First-principles data

K2LiNi3O8 [R-3m] by r²SCAN -> net spin moment 0.07 Bohr magnetons per atom
CsK2YF6 [F-43m] by HSE -> calculated direct gap E$_g$^dir 8.28 eV
BaPbMn$_2$O$_6$ (barium lead manganese oxide) [#194] by r²SCAN -> volumetric mass density 7.44 g/cm³, decomposition energy (negative if stable) 33 meV atom⁻¹, atomisation energy per atom 5.00 eV atom⁻¹
Ba$_2$PbTiO$_6$ (barium lead titanium oxide) [#38] by HSE -> enthalpy of formation -2.44 eV atom⁻¹
BaFeO$_2$(OH) [#46] by r2SCAN+rVV10 -> maximum altermagnetic splitting ΔE$_{max}$ 0.17 eV, mean altermagnetic band splitting 0.035 eV, energy by which the lowest altermagnetic ordering is favored over its best non-AM competitor 80.8 meV per magnetic atom
Cu2ZrIn [Fm-3m] by GGA-PBE -> enthalpy of formation -0.24 eV atom⁻¹
ZrPt intermetallic [#8], spin-restricted by r²SCAN -> volumetric mass density 12.42 g/cm³, atomisation energy per atom 6.89 eV atom⁻¹, DOS at the Fermi level 0.384 per eV per atom
Ca2EuSbN [P4/mmm] by r²SCAN -> average volume per atom 23.7 Å³ per atom
K$_3$Mg$_2$Ti$_2$F$_{13}$ (potassium magnesium titanium fluoride) [#38] by r2SCAN+U -> volumetric mass density 2.90 g/cm³, decomposition energy (negative if stable) 40 meV atom⁻¹
In$_2$Si$_2$O$_7$ (indium pyrosilicate) [#12] by an optimally tuned hybrid with spin-orbit coupling -> calculated E$_g$ 6.06 eV
LaRhSi (lanthanum rhodium silicide) [#129] by r²SCAN -> volumetric mass density 6.77 g/cm³, decomposition energy (negative if stable) 52 meV atom⁻¹, atomisation energy per atom 5.68 eV atom⁻¹, DOS at the Fermi level 0.17 per eV per atom
Pb$_2$HfF$_8$ (lead hafnium fluoride) [#62] by r²SCAN -> volumetric mass density 8.16 g/cm³, decomposition energy (negative if stable) -1 meV atom⁻¹, atomisation energy per atom 5.01 eV atom⁻¹
alpha-gallium(III) phosphate by HSE -> average volume per atom 13.3 Å³ per atom; vs experimental value: volume = 12.60 Å³/atom (173 K, diffraction)
orthorhombic InAu₆Dy [Pmmn, no. 59] by GGA-PBE -> bulk elastic modulus 104 GPa
CuSc2O4 [I4/mmm] by r2SCAN+rVV10 -> calculated direct gap E$_g$^dir 0.91 eV
RhPt$_2$ intermetallic [#62] by r²SCAN (remark: the magnetic order is undecided) -> max. atomic moment 0.85 μB, magnetization 0.41 T, magnitude of the spin polarization at the Fermi level 12 %, energetic preference for ferromagnetism over the lowest-lying alternative ordering 3 meV per magnetic atom
Y$_3$Fe$_4$Ni$_2$Ge$_3$Si$_3$ [#44] by r²SCAN -> bulk elastic modulus 118 GPa
PtGeTe [#198] by r²SCAN -> bulk elastic modulus 121 GPa
ZnZrN$_2$ (zinc zirconium nitride) [#14] by GGA-PBE -> net spin moment 0.00 Bohr magnetons per atom
BiAu$_2$InO$_4$ (bismuth gold indium oxide) [#15] by HSE -> calculated direct gap E$_g$^dir 2.40 eV
Rh$_4$TlAs$_3$ (rhodium thallium arsenide) [#44] by r²SCAN -> enthalpy of formation -0.45 eV atom⁻¹
cubic Ni₄CaLi [F4̄3m, no. 216], double counting: fixed, kelvin: 600 by PBEsol+DMFT at 600 K with a fixed double counting -> minimum of the magnetic-ion character at the VBM and at the CBM (DMFT, 0 if gapless or if the gap is set by a wide band) 0.0 %
Ca$_2$Ni$_3$F$_{12}$ (calcium nickel fluoride) [#149] by r2SCAN+U (remark: the magnetic order is undecided) -> max. atomic moment 1.75 μB, magnetization 0.21 T, energetic preference for ferromagnetism over the lowest-lying alternative ordering 0.0 meV per magnetic atom
RaSrTh$_2$O$_6$ (radium strontium thorium oxide) [#31] by r²SCAN -> average volume per atom 18.0 Å³ per atom
BePO2F3 [I212121] by DD-r2SCANH -> calculated E$_g$ 12.77 eV
BaFe(SO$_4$)$_2$ [#148] by PBEsol+U+V -> PBEsol+U+V d-orbital weight at the VBM 12 %, mean linear-response U 7.88 eV, average metal–ligand intersite Hubbard V from linear response 1.23 eV
Li2RhF7 [P42/m] by GGA-PBE -> max. atomic moment 0.94 μB, magnetization 0.00 T, magnitude of the spin polarization at the Fermi level 0.0 %, energetic preference for ferromagnetism over the lowest-lying alternative ordering 0.0 meV per magnetic atom
LiCuO (lithium copper oxide) [#139] by HSE -> calculated E$_g$ 2.42 eV
Rb$_3$(OH)$_3$·2H$_2$O [#6] by GGA-PBEsol -> net spin moment 0.00 Bohr magnetons per atom
EuRhCuP$_2$ (europium rhodium copper phosphide) [#129] by r²SCAN -> volumetric mass density 7.50 g/cm³, decomposition energy (negative if stable) 30 meV atom⁻¹, atomisation energy per atom 4.58 eV atom⁻¹, DOS at the Fermi level 0.50 per eV per atom
Zr$_5$Sn$_3$N (zirconium tin nitride) [#193] by r²SCAN -> volumetric mass density 7.67 g/cm³, decomposition energy (negative if stable) -18 meV atom⁻¹, atomisation energy per atom 5.73 eV atom⁻¹, DOS at the Fermi level 0.50 per eV per atom
AlTe (aluminium monotelluride) [#194] by rev-vdW-DF2 -> volumetric mass density 4.09 g/cm³, decomposition energy (negative if stable) -12 meV atom⁻¹